Compound, Symmetry, System, Method, Atomic volume [Å³/atom], experimental value
Hf2CN, R-3m, "(11-20) biaxial strain, ε = +3%", PBEsol, 12.3, -
strontium titanium oxide (SrTiO3), P4mm, -, PBEsol, 11.8, SrTiO3 (Pm-3m): volume 11.91 Å³/atom (diffraction)
ordered GeS0.5Se0.5, R-3m, under an applied pressure of 0.5 GPa, PBEsol, 20.1, -
stannic oxide (SnO2), P6_222, -, r²SCAN, 22.7, SnO2 (P42/mnm): volume 11.91 Å³/atom (diffraction)
indium(III) phosphide (InP), P6_3/mmc, -, PBE, 21.6, InP (F-43m): volume 25.27 Å³/atom (diffraction)
thallium gallium ditelluride (TlGaTe2), I4/mcm, "ε_[001] = -4.5%, uniaxial", LDA, 28.5, unstrained TlGaTe2 (I4/mcm): volume 30.48 Å³/atom (diffraction)
Zn2As2O7, C2/m, -, r²SCAN, 11.9, "Zn2As2O7 (C2/c): volume 12.13 Å³/atom (240 K, diffraction)"
Sc2GaAlO6, Cm, "(100) biaxial strain, ε = +2.4%", PET-OMat-S (machine-learned potential), 11.7, -
Ag2PbSnTe4, I-4, +0.8% biaxial strain in the (001) plane, PBEsol, 35.7, -
wurtzite ZnS, P63mc, +2% biaxial strain in the (0001) plane, PBEsol+D3(BJ), 19.2, unstrained ZnS (P63mc): volume 19.81 Å³/atom (diffraction)
LuFeO3, P63cm, -1.6% uniaxial strain along [0001], CHGNet 0.3.0 (machine-learned potential), 12.2, unstrained LuFeO3 (Pnma): volume 10.94 Å³/atom (diffraction)
ordered Ga1.5Al0.5O3, Cm, under an applied pressure of 2.5 GPa, PET-OMAD-S+D3(BJ) (machine-learned potential), 9.9, -
Ga2AlPAs2, Imm2, "(001) biaxial strain, ε = -1%", PBE, 22.4, -
GeSiO4, Imm2, -, r²SCAN, 18.8, -
NbSeTe, P-3m1, -, PBE+D3(BJ), 23.4, -
CSi3, P3m1, -, GFN1-xTB (tight binding), 16.3, -
Sr2MgReSe6, Fm-3m, -, MACE-MPA-0 (machine-learned potential), 26.3, -
Sc4GeTe7, P-3m1, -, r2SCAN+rVV10, 29.6, -
YLuCl6, C2, "ε_[100] = +0.5%, uniaxial", PBE+D3(BJ), 29.5, -
Sn2Si5Ge7, Imm2, "Imm2 chemical order, 43% hetero-pairs", PBEsol, 23.1, -
LAH (LiAlH4), P-43m, "(110) biaxial strain, ε = +0.75%", PBEsol, 10.8, unstrained LiAlH4 (P21/c): volume 11.47 Å³/atom (diffraction)
BTaSi2, R3m, under an applied pressure of 8 GPa, PET-OMAD-S (machine-learned potential), 12.8, -
FePtNi, P3m1, "(0001) biaxial strain, ε = +2%", EAM (force field), 12.4, -
α-elemental tin, -, -, PBE, 36.8, volume 34.19 Å³/atom (diffraction)